First-principles data

When Ge₄Pd₃Pt (Pm) is calculated with PBEsol, the V/N is 15.9 Å^3/atom. When ordered Ga₂Sb₀.₅As₀.₅Bi (I4̄) is calculated with HSE06, the V/N is 28.7 Å^3/atom. When CdPbGePAs (P1) is calculated with HSE06, the V/N is 25.1 Å^3/atom. We ran PBEsol on Pd₂W (Immm) (+3% (001) biaxial strain) and found that its V/N is 15.2 Å^3/atom. We ran PET-OMat-S (machine-learned potential) on ordered Cd₀.₂Hg₀.₄Zn₀.₄Se (I4̄m2) and found that its V/N is 27.6 Å^3/atom. In the lab, CuInTe2 (I-42d) shows a volume of 29.33 Å³/atom (diffraction). We ran BEEF-vdW on chalcopyrite CuInTe₂ and found that its V/N is 32.2 Å^3/atom. We ran LDA on CuF₆LiSr (P312) and found that its V/N is 12.3 Å^3/atom. We ran LDA on In7N3Sb4 (R3) (at 2 GPa) and found that its V/N is 23.2 Å^3/atom. When F₂O₆ScSe₂Y (Pm) is calculated with SevenNet-0 (machine-learned potential), the V/N is 16.0 Å^3/atom. When Al₅As₆In₂Sb (R3m) (-2.25% (0001) biaxial strain) is calculated with PBEsol, the V/N is 24.3 Å^3/atom. When PdY (Cmcm) is calculated with PBEsol, the V/N is 21.6 Å^3/atom. We ran HSE06 on Cl₅FKPdRb₂ (Cm) and found that its V/N is 28.0 Å^3/atom.